First-principles data

formula  space group  case  functional  remark  result  observed
ordered Hf0.75Zr0.25N  Pm-3m, no. 221  -  PET-OMat-S (machine-learned potential)  -  modulus of rigidity (Hill average) 133.8 GPa; Young's modulus (Voigt–Reuss–Hill average) 340.9 GPa; max. Γ phonon freq. (computed cell) 496.7 1/cm; energy of mixing ΔE_mix (reference states: ZrN and HfN, both in space group Fm-3m) 1.206 meV per atom; Voigt-Reuss-Hill Poisson ratio ν_VRH 0.274; longitudinal wave velocity of the polycrystalline aggregate 5.976 km/s  -
ITl  Cmcm, no. 63  -  LDA  -  theoretical band gap E_g 1.84 eV  band gap = 2.8 eV
O2Ti(B)  C2/m, no. 12  (100)-oriented surface, slab thickness = 11.6 Å  SevenNet-l3i5 (machine-learned potential)  doubtful: a label or description may not fit the structure that was computed  γ_surf 1.27 J m⁻²  TiO2 (rutile, P42/mnm): mean surface energy = 2.2 J/m² (surface enthalpy)
ordered WS0.5Se1.5  P2/m, no. 10  two-dimensional crystal, 1-layer slab  r2SCAN  -  theoretical band gap E_g 1.80 eV  -
WMo3  C2/m  -  MACE-MPA-0 (machine-learned potential)  -  softest optical mode frequency at q = 0 (negative if unstable) 131.0 1/cm  -
KLaTiO4  P4/nmm  (100) surface, 3.8 Å film  LDA  -  E_vac − E_VBM 5.63 eV  -
ordered Cd0.5Hg0.5Te  R3m, no. 160  -  PBE  -  unit-cell parameter a 4.687 Å; cell length c 22.91 Å; ρ 6.496 g/cc; average nearest-neighbor distance 2.864 Å; smallest interatomic separation 2.860 Å  -
CaZrIn3Sn3  P4mm  -  PBE  -  density of states within about 0.4 eV of the Fermi energy 0.508 states/eV per atom  -
2H-Se2W  P6_3/mmc, no. 194  at a (0001) biaxial strain of +0.8%  HSE06  -  theoretical maximum gap around the Fermi energy 1.345 eV; theoretical occupied-unoccupied gap 1.345 eV  Se2W (P63/mmc): band gap = 1.2 eV (n-type)
C5MoZr4  R-3m, no. 166  neutral point defect Mo_Zr (site 1 of 2), 30-atom supercell  PBE  -  mean outward NN displacement Δr around the defect -0.077 Å; largest atomic shift in the host crystal 0.187 Å  -
Ti2N2ClBr  R3m  neutral N-on-Cl antisite, 24-atom cell  PBE+D3(BJ)  -  mean outward NN displacement Δr around the defect 0.038 Å; largest atomic shift in the host crystal 0.261 Å  -
ordered Cs0.5K0.5TlO  P-1, no. 2  -  vdW-DF2  -  directionally averaged hole effective mass (harmonic mean) 2.808 mₑ; energy of mixing ΔE_mix (reference states: KTlO and CsTlO, both in space group C2/m) 11.16 meV per atom  -
BaCuP  P63/mmc  -  PBE  -  density of states within about 0.2 eV of the Fermi energy 0.189 states/eV per atom  -
sulvanite-type Cu3S4Ta  -  point defect Co_Cu, 1 in every 12 substituted  AM05  -  cell spin magnetic moment 2 μB; maximum spin magnetic moment on a single atom 1.520 μB  -
GeSb2Te4  R3m  sheet, 1 layer  HSE06  doubtful  electron affinity χ 4.79 eV  -
CdMgO3Zn  Cm, no. 8  -  RPBE  doubtful  directionally averaged hole effective mass (harmonic mean) 0.807 mₑ  -
CoFeNiW  Cmme, no. 67  -  PBEsol  -  average volume per atom 11.5 A^3/atom  -
wurtzite MgTe(10-10)  P6_3mc, no. 186  slab thickness = 4.0 Å  HSE06@PBE  -  E_vac − E_VBM 6.30 eV  -
AsNa3Se4  P-42_1c, no. 114  -  PBE  -  average volume per atom 25.8 A^3/atom  -
ordered Cd0.5Mg0.25Hg0.25S0.5Te0.5  Cm, no. 8  -  PBEsol+D3(BJ)  doubtful: it includes the strain energy of another functional's geometry  energy of mixing ΔE_mix (reference states: CdHgSTe and CdMgSTe, both in space group P3m1) -7.502 meV per atom  -
MoS2  -  sheet, under +1.2% of biaxial strain in its plane  revTPSS  -  electron affinity χ 4.34 eV  -
Cd2MgSeTe2(010)  Cm, no. 8  slab thickness = 11.2 Å  LAK  doubtful: it includes the strain energy of another functional's geometry  γ_surf 0.35 J m⁻²  -
BiSScSeTe  -  two-dimensional crystal  LDA  doubtful  directionally averaged hole effective mass (harmonic mean) 0.276 mₑ  -
ordered SnS0.75Se1.25  Pm, no. 6  two-dimensional crystal, 1-layer slab  rev-vdW-DF2  -  directionally averaged hole effective mass (harmonic mean) 0.338 mₑ  -
BiBr6Sb  R3, no. 146  two-dimensional crystal, 3-layer  PBE0@PBE  -  theoretical lowest direct bandgap 3.838 eV  -
ordered In0.25Ga0.75Te  P3m1, no. 156  -  LDA  -  theoretical occupied-unoccupied gap 0.101 eV  -
Rh2Ru5(100)  C2/m, no. 12  slab thickness = 8.8 Å  r2SCAN+SOC  doubtful: it includes the strain energy of another functional's geometry  γ_surf 2.85 J m⁻²  -
FeNiPt(11-20)  P3m1, no. 156  slab thickness = 6.6 Å  PET-OMat-S (machine-learned potential)  -  γ_surf 2.19 J m⁻²  -
ordered Cd0.4Zn0.6S  Cm, no. 8  neutral point defect Va_S (site 5 of 5), 30-atom supercell  PBE  -  mean outward NN displacement Δr around the defect -0.015 Å; largest atomic shift in the host crystal 0.713 Å  -
gray selenium (Se)  -  point defect Sb_Se, 1 in every 27 substituted  PBEsol  doubtful: it includes the strain energy of another functional's geometry  substitution energy -0.34 eV  -
Al2Ge2La  P-3m1, no. 164  -  PBEsol  -  average volume per atom 22.7 A^3/atom  volume = 22.43 Å³/atom (diffraction)
Al2S3  R-3c  neutral S vacancy, 30-atom cell  PBEsol  -  mean outward NN displacement Δr around the defect -0.191 Å; largest atomic shift in the host crystal 0.541 Å  -